Task: estimate the LAK result for CsMg4Bi3 (P4/mmm).
Answer: volume 35 Å³/atom

Task: estimate the TM result for anti-La2O3-type Mg3N2.
Answer: mean electron mass 0.18 m_e

Q: What does rev-vdW-DF2 give for WVS4 (Cm)?
A: The density of states within about 0.2 eV of the Fermi level is 0.510 states/eV per atom.

Q: What does MACE-MPA-0 (machine-learned potential) give for MnCu2Ga (Fm-3m) (initial space group I4/mmm)?
A: The shear modulus (Hill average) is 33.84 GPa, the Young's modulus (Hill average) is 92.30 GPa, the elastic constant C11 is 123.8 GPa, the elastic constant C12 is 107.7 GPa, the elastic constant C44 is 78.41 GPa and the energy relative to the Fm-3m structure is 0.00 meV/atom.

Task: estimate the DFT (LDA) result for Ga2S2Se (R-3m).
Answer: density of states within about 0.2 eV of the Fermi level 0.224 states/eV per atom

Task: estimate the DFT (LDA) result for Cs6RbKCu4P4 (Cm).
Answer: mean electron mass 0.38 m_e

Q: What does optB86b-vdW give for U2Ni3Al (P63/mmc)?
A: The net moment is 0.4 μB/atom.

Q: What does mBJ give for CaPdO3 (P6_3/mmc) (at 12 gigapascals)?
A: The mean electron mass is 1.09 m_e.

Q: What does DFT-PBEsol give for BiNbO4 (C2/c)?
A: The theoretical band gap is 2.5 eV.
As measured, BiNbO4 (phase not stated) has a band gap of 2.6 eV.

Q: What does DFT-PBEsol give for Cd2Al2SiGeO8F2 (C2) (uniaxial strain ∥ [010]: -2.4%, transverse dimensions constant)?
A: The energy relative to the unstrained cell is 6.031 meV/atom and the uniaxial stress, positive in tension is -7.493 GPa.

Q: What does HSE06+D3(BJ) give for C8H18N2O4 (C2/m) (at 4 gigapascals)?
A: The volume is 7 Å³/atom.
In experiments on C8H18N2O4 (C2/m) at ambient pressure, the volume is 8.38 Å³/atom (298 K, diffraction).

Q: What does HSE06@PBE give for ordered ZnS0.5Se0.5 (Cm) (uniaxial strain ∥ [100]: +1%, transverse dimensions constant)?
A: The theoretical smallest direct gap is 2.639 eV.

Q: What does MACE-MPA-0 (machine-learned potential) give for Sn2ReS3Se3 (Cm) (remark: doubtful: it includes the strain energy of another functional's geometry)?
A: The energy of formation is -0.1 eV/atom.

Task: estimate the HSE06+D3 result for C6H10S2 (P2_1/c) (under biaxial strain of -1.5% in the (001) plane).
Answer: theoretical smallest direct gap 4.646 eV and hole mass (harmonic mean over directions) 1.279 m_e

Q: What does SCAN+rVV10 give for MgB4 (Pnma)?
A: The mean electron mass is 0.45 m_e.

Task: estimate the DFT-HSE06 result for an atomically thin sheet of CrOCl (uniaxial strain ε_yy = -1%, y in-plane and ⊥ shortest lattice vector).
Answer: net moment 1.0 μB/atom

Q: What does SevenNet-l3i5+D3(BJ) (machine-learned potential) give for C5H8BrIN2OSe (P-1)?
A: The energy of formation is -0.3 eV/atom.

Task: estimate the MACE-MPA-0 (machine-learned potential) result for Be2ZnHg5S8 (C2).
Answer: shear modulus (Hill average) 23.80 GPa, Young's modulus (Hill average) 62.92 GPa, Poisson's ratio (Hill average) 0.322, longitudinal speed of sound in a polycrystal 3.792 km/s, transverse speed of sound in a polycrystal 1.943 km/s and elastic Debye temperature 230.9 K

Task: estimate the DFT-HSE06 result for Zn4NiAuGa2 (P4/mmm).
Answer: density of states within about 0.2 eV of the Fermi level 0.237 states/eV per atom

Q: What does DFT-r2SCAN give for magnetite (Fe3O4) (Fd-3m) (+3% shear strain between [110] and [001]) (remark: doubtful: the cells may be in different spin or electronic states, so their differences needn't come from the stated change)?
A: The density of states within about 0.4 eV of the Fermi level is 0.372 states/eV per atom, the spin polarisation near the Fermi level is -74.00 % and the energy relative to the unstrained cell is -1.971 meV/atom.

Task: estimate the PET-OMAD-S (machine-learned potential) result for LaYSbBi (R3m) (remark: without LO-TO splitting).
Answer: top optical phonon 146 cm-1

Q: What does DFT-PBEsol give for Ga2HfO5 (Cmcm)?
A: The energy of formation is -2.5 eV/atom.

Task: estimate the DFT-r2SCAN result for Cs4RbAuO2Se (P4/mmm) (remark: doubtful).
Answer: hole mass (harmonic mean over directions) 1.803 m_e

Q: What does DFT-r2SCAN give for normal spinel Fe2TiO4?
A: The lattice constant a is 8.453 Å, the density is 4.917 g/cm³ and the mean distance to the nearest neighbour is 1.918 Å.
As measured, it has a = 8.5 Å (spinel) and a density of 4.775 g/cm³ (spinel, X-ray).

Task: estimate the DFT-PBEsol result for RhAg2Cu3 (P3m1).
Answer: energy of formation 0.1 eV/atom

Q: What does DFT-PBEsol give for CoRu2Sb (Fm-3m) (under biaxial strain of +3% in the (111) plane)?
A: The volume is 15 Å³/atom.

Task: estimate the DFT (LDA) result for CS2 (Pbcn) (at 2 gigapascals).
Answer: enthalpy relative to the P42/mnm structure -13.37 meV/atom

Task: estimate the DFT (LDA) result for Ti6TlInN2 (P4/mmm) (remark: doubtful: the average over energy may be far from the value at the Fermi level itself, and can even change the other way).
Answer: density of states within about 0.2 eV of the Fermi level 1.042 states/eV per atom

Task: estimate the r2SCAN+rVV10 result for FeS6F2 (P-1) (opposite spins on successive (100) layers).
Answer: net moment 0.0 μB/atom

Q: What does PET-MAD-S 1.6 (machine-learned potential) give for ZnZrN2 (I4_1/amd)?
A: The energy of formation is -1.1 eV/atom.

Q: What does SevenNet-0 (machine-learned potential) give for ZrTi5Sn2O (Cm)?
A: The lowest optical phonon at the zone centre (negative if imaginary) is 55.48 cm⁻¹.

Task: estimate the GAM result for ThCuPO (P4/nmm) (under biaxial strain of +1% in the (110) plane).
Answer: volume 16 Å³/atom